When the (010) surface of SnSiO4 in Cmmm (12.9 Å film) is calculated with PBE0@PBE, the computed min. direct gap is 4.219 eV.
When trigonal CoZnOS in P3m1, trigonal is calculated with DFT (PBEsol), the cell length a is 3.437 Å, the cell length c is 5.683 Å, the density is 4.923 g/cc, the average nearest-neighbor distance is 2.039 Å and the closest atom–atom distance is 1.947 Å.
When InAl4GaN6 in Cm is calculated with PBE+D3(BJ) (remark: doubtful: it includes the strain energy of another functional's geometry), the formation energy is -1.04 eV atom⁻¹.
When the (001) facet of clinocervantite (diantimony tetroxide) (t_film = 11.8 Å) is calculated with PW91, the computed band gap is 0.00 eV. When bulk SbO2 (phase not stated) is measured, the optical gap is 2.95 eV (UV spectroscopy).
When a (0001) surface slab of nickel (t ≈ 10 Å, outermost Ni atoms replaced with Cu) is calculated with DFT (PBEsol), the electron work function is 5.07 eV.
We ran HSE06@PBE on the (110) surface of Si2N2O in Cmc21 (4.7 Å film) and found that its computed min. direct gap is 4.960 eV.
We ran DFT (PBE) on the (110) surface of LaAu2Sn in Fm-3m (5.1 Å film) and found that its average nearest-neighbor distance is 3.021 Å, its slab thickness d between the centres of the outermost atoms is 2.804 Å and its closest atom–atom distance is 2.989 Å.
When tetragonal CdAg in P4/mmm, tetragonal is calculated with r2SCAN meta-GGA, the computed band gap is 0.00 eV. Measurements on CdAg (Pm-3m) find a band gap of 0 eV (metallic, no gap).
When the (110) surface of Al2PAs in Pmn21 (3.4 Å film) is calculated with DFT (PBE), the ionization potential is 5.57 eV.
When MoGaAs in Fmm2 (under +0.8% of biaxial strain in the (110) plane) is calculated with r²SCAN+rVV10, the DOS near EF (about ±0.4 eV) is 0.229 states/eV per atom.
When Rh2O3(II)-type indium(III) oxide is calculated with r2SCAN meta-GGA, the cell length a is 7.974 Å, the b is 5.516 Å and the cell length c is 5.611 Å. In the lab, it shows a = 7.929, b = 5.482, c = 5.59 Å (powder, on the paper's own axes).
We ran DFT (PBE) on a neutral Sn vacancy in ScLiSn in F-43m (24-atom cell) and found that its average displacement of first-nearest-neighbor atoms away from the defect site is -0.254 Å and its largest displacement magnitude among host-lattice atoms is 0.254 Å.